Calculated properties

Task: estimate the r²SCAN+rVV10 result for Bi₂OS₂ (P4/nmm).
Answer: dNN(Bi–O) 2.34 Å and dNN(Bi–S) 2.50 Å

Q: What does r²SCAN with HSE06 band edges give for the Al_Y defect in YAP (YAlO₃) (at the defect's most favorable μ limit)?
A: The defect formation energy at the valence band maximum (q = +2) is 0.81 eV, the defect formation energy at the valence band maximum (q = +1) is 1.28 eV, the defect formation energy at the valence band maximum (q = 0) is 2.46 eV, the defect formation energy at the valence band maximum (q = -1) is 8.62 eV and the defect formation energy at the valence band maximum (q = -2) is 14.93 eV.

Task: estimate the r2SCAN result for Ba₂Ca(BO₃)₂ (C2/m).
Answer: atomic volume 13.8 Å³/atom
Experimentally, Ba2Ca(BO3)2 (C2/m) has a volume of 13.76 Å³/atom (diffraction).

Q: What does r²SCAN with HSE06 band edges give for Si on As's site in MgAs4 (P41212) (site 8b at 0.07 0.68 0.8)?
A: The 300 K emission peak width (FWHM) for capture of a CBM electron by the 0 charge state is 0.34 eV.

Q: What does r2SCAN give for a random solid solution of HfZrCuSb₃ (P4̄m2)?
A: The average hafnium–copper nearest-neighbour (NN) separation is 2.98 Å, the average hafnium–antimony nearest-neighbour (NN) separation is 2.97 Å, the average zirconium–copper nearest-neighbour (NN) separation is 3.00 Å and the average zirconium–antimony nearest-neighbour (NN) separation is 2.98 Å.

Q: What does HSE06 give for the (001) orthorhombic BaSi₂ surface (Pnma) (Ba-terminated, with 2 Si beneath, from the bulk band edges)?
A: The ionization potential is 3.23 eV.

Q: What does r2SCAN give for the V_Nb[0] defect in niobium sulfide (Nb₃S₄) (P6₃/m) (Nb-rich)?
A: The defect formation energy (no ionic relaxation) is 2.67 eV and the variation of the total magnetic moment is 0.0 Bohr magnetons.

Task: estimate the r²SCAN+rVV10 with HSE06 band edges result for the V_Cd defect in Cd₄SeS₃ (Pmn2₁) (site at 0 0.16 0, multiplicity 2, Wyckoff letter a) (remark: further charges may be stable).
Answer: 300 K emission peak width (FWHM) for capture of a CBM electron by the -1 charge state 0.37 eV

Q: What does r2SCAN give for chromium arsenide (Cr₄As₃) (Cm)?
A: The atomic volume is 16.3 Å³/atom.
Experiment gives it a volume of 15.15 Å³/atom (diffraction).

Q: What does r²SCAN+rVV10 with HSE06 band edges give for Co on Mg's site in MgHgSe2 (P3m1)?
A: The no. of unpaired e⁻ (charge 0) is 3.

Task: estimate the HSE06 result for the As_Ge defect in Ge₅Si₁₁ (P1) (site at 0.0 0.87 0.37, multiplicity 1, Wyckoff letter a) (remark: further charges may be stable).
Answer: (+1/0) thermodynamic transition level above the valence band edge 1.05 eV and (+1/0) thermodynamic transition level below the conduction band edge 0.02 eV

Q: What does HSE06 give for the C_Al–La_Al center in alpha-Al₂O₃?
A: The binding energy Eb (positive means attraction) for (C_Al–La_Al)[+2] formed from C_Al[+1] + La_Al[+1] is 1.08 eV, the binding energy Eb (positive means attraction) for (C_Al–La_Al)[+1] formed from C_Al[+1] + La_Al[0] is 0.74 eV, the binding energy Eb (positive means attraction) for (C_Al–La_Al)[0] formed from C_Al[0] + La_Al[0] is 0.98 eV and the binding energy Eb (positive means attraction) for (C_Al–La_Al)[-1] formed from C_Al[-1] + La_Al[0] is 0.88 eV.

Task: estimate the r2SCAN result for a (010)-oriented surface of gadolinium gallium oxide (Gd₃GaO₆) (Cmc2₁) (terminated by 2 O, with O beneath).
Answer: Gd magnetic moment (topmost sites, within atomic spheres) 6.81 Bohr magnetons

Task: estimate the r²SCAN with HSE06 band edges result for Si on Al's site in Al2Si2O7 (C2/c).
Answer: (+1/0) thermodynamic transition level above the valence band edge 6.25 eV, (+1/0) thermodynamic transition level below the conduction band edge 0.94 eV, (0/-1) thermodynamic transition level above the valence band edge 6.38 eV, (0/-1) thermodynamic transition level below the conduction band edge 0.81 eV, (-1/-2) thermodynamic transition level above the valence band edge 6.42 eV and (-1/-2) thermodynamic transition level below the conduction band edge 0.77 eV

Task: estimate the r²SCAN+U result for the (112) surface of SrMnF4 (I41/a) (ending in F over 2 F).
Answer: surface energy σ 0.47 J m⁻²

Task: estimate the r²SCAN+rVV10 result for the (010) surface of CdZnTeSe (Cc) (ending in CdTe over ZnSe).
Answer: surface energy σ 0.44 J m⁻²